Simulation summary

CaSnBi₂ (No. 123) / PET-OMAD-S (machine-learned potential) / energy of formation -0.5 eV/atom
HfMoSi (No. 62) / PBE (remark: doubtful: it includes the strain energy of another functional's geometry) / energy of formation -0.7 eV/atom
CdZnSiO₄ (No. 74) / PBEsol / energy of formation -1.7 eV/atom
ordered PbTe₀.₅Se₀.₅ (No. 123) / r2SCAN+rVV10 / energy of formation -0.6 eV/atom
MnNbC₂ (No. 38) / PW91 (remark: doubtful: it includes the strain energy of another functional's geometry) / energy of formation 0.4 eV/atom
h-boron nitride (No. 194), starting from the P63/mmc structure / PET-OMat-S (machine-learned potential) (remark: doubtful: it includes the strain energy of another functional's geometry) / energy of formation -1.3 eV/atom; vs lab value: formation enthalpy = -254.4 kJ/mol (hexagonal, 298 K)
Ag2TaNbO6 (R-3) / LDA / energy of formation -2.2 eV/atom
Lu2ScAlO6 (P4/mmm) / PW91 / energy of formation -3.0 eV/atom
Pb₃ZrTi₂S₉ (No. 164) / MACE-MPA-0 (machine-learned potential) / energy of formation -0.8 eV/atom
ordered Hf₀.₅Ti₀.₅O₂ (No. 4) / PBEsol / energy of formation -3.4 eV/atom; vs lab value: HfTiO4 (orthorhombic alpha-PbO2 type, disordered, Pbcn): formation enthalpy = -2034 kJ/mol (powder, 298 K, oxide-melt solution calorimetry with tabulated oxide enthalpies)
Au₂Sb (No. 129) / PBEsol / energy of formation 0.0 eV/atom
Pb2SnTiO6 (Pmm2) / PBE / energy of formation -1.9 eV/atom